Calculated properties

Compound, Space group, Case, Method, V/N [A^3/atom], observed
NiAg, Pm-3m, -, EAM (force field), 14.5, -
CaMnBi2, P4/nmm, (110)-plane biaxial strain: -1%, DFT (PBEsol), 25.6, unstrained CaMnBi2 (P4/nmm): volume = 28.05 Å³/atom (diffraction)
Li4TaBiV2O12, R3, (0001)-plane biaxial strain: +0.8%, DFT (PBEsol), 10.2, -
Pd3In2AlI2, I-4m2, -, PBE+D3(BJ), 22.6, -
Hf2Ag, I4/mmm, -, AM05, 19.8, -
NiAs-type MgTe, -, -, PBE+D4, 26.3, MgTe (P63mc): volume = 33.00 Å³/atom (diffraction)
Föppl-structure LiO, -, (0001)-plane biaxial strain: +1.5%, DFT (PBEsol), 8.2, unstrained LiO (P63/mmc): volume = 8.47 Å³/atom (diffraction)
Co3Pd, P-3m1, uniaxial strain ε = +1.5% along [0001], MEAM (force field), 12.2, -
Cd4Se3Te, P3m1, +2.4% biaxial strain in the (0001) plane, DFT-LDA, 29.5, -
FePd2PtNi4, P4mm, uniaxial strain ε = +2.25% along [001], r2SCAN meta-GGA, 12.6, -
CuCdInO3, P3m1, -, MACE-MPA-0 (machine-learned potential), 12.9, -
Ti6BSi2, P-62m, (0001)-plane biaxial strain: +1%, PET-OMAD-S (machine-learned potential), 14.4, unstrained Ti6BSi2 (P-62m): volume = 14.86 Å³/atom (diffraction)
Fe4Co2PtNi, C2/m, (001)-plane biaxial strain: +2%, DFT (PBE), 12.4, -
In6AlAs7, Cm, -, r2SCAN meta-GGA, 27.6, -
CaMnFeP2, I-4m2, (001)-plane biaxial strain: +1%, DFT (PBEsol), 14.3, -
ThCo3, R-3m, (0001)-plane biaxial strain: +0.5%, DFT (PBEsol), 14.2, -